DFT results

Crystal; Symmetry; Case; Method; Remark; Result; lab value
Al2Ga2PAs2Sb; P1, #1; -; HSE06; -; me* 0.18 m_e; -
K3NO3; I4cm, #108; -; r2SCAN; -; "unit-cell edge length a 7.160 Å; unit-cell edge length c 10.37 Å"; a = 7.269, c = 10.463 Å (diffraction)
Hf4ZrSSe9; P3m1, #156; neutral H in an interstitial position (H_i), 45-atom cell, from the pure elements; r2SCAN+D3(BJ)-ATM; doubtful: it includes the strain energy of another functional's geometry; ΔEf 1.24 eV; -
cubic SrTiO3; Pm-3m, #221; As-on-Ti substitution (As_Ti), 1 in 8; r2SCAN+D3(BJ)-ATM; doubtful; "net magnetic moment of the simulation cell (spin only) 0.333 μB; largest on-site spin moment 0.062 μB"; -